First-principles data

Compound & Symmetry & System & Method & Cell volume per atom [A^3/atom] & experimental value \\
\hline
Hf2Zr8CuAu & I4/mmm, no. 139 & - & DFT-HSE06 & 21.8 & - \\
BaGa2S2Se2 & Cccm, no. 66 & - & DFT-r2SCAN & 27.8 & - \\
MgNa2SiSe4 & I-42m, no. 121 & - & DFT-r2SCAN & 27.4 & - \\
ordered Ba2ZnSb0.5As0.5Bi & Cm, no. 8 & - & DFT-PBEsol & 35.4 & - \\
ordered MgCdSnSe2.5S0.5 & Cm, no. 8 & - & DFT-HSE06 & 23.2 & - \\
Mg3N2 & P63/mmc & +2% biaxial strain in the (0001) plane & SCAN+rVV10 & 12.7 & - \\
Ta2VCN2 & Ama2 & - & r2SCAN+rVV10 & 10.9 & - \\
Cu2As & Fm-3m, no. 225 & - & DFT-HSE06 & 15.4 & Cu2As (P4/nmm): volume 14.21 Å³/atom (diffraction) \\
BP & R-3m, no. 166 & - & GFN1-xTB (tight binding) & 12.1 & BP (F-43m): volume 11.77 Å³/atom (diffraction) \\
ordered Sn0.5Ge0.5 & P-3m1, no. 164 & at 2 GPa & WC & 27.6 & - \\
LuLi2GaS4 & I-4, no. 82 & - & DFT-PBEsol & 21.8 & - \\
Ba3SrNb2O9 & P-3m1, no. 164 & biaxial ε_∥ = -1.2%, (0001) plane & DFT-r2SCAN & 15.5 & unstrained Ba3SrNb2O9 (P63/mmc): volume 16.33 Å³/atom (diffraction) \\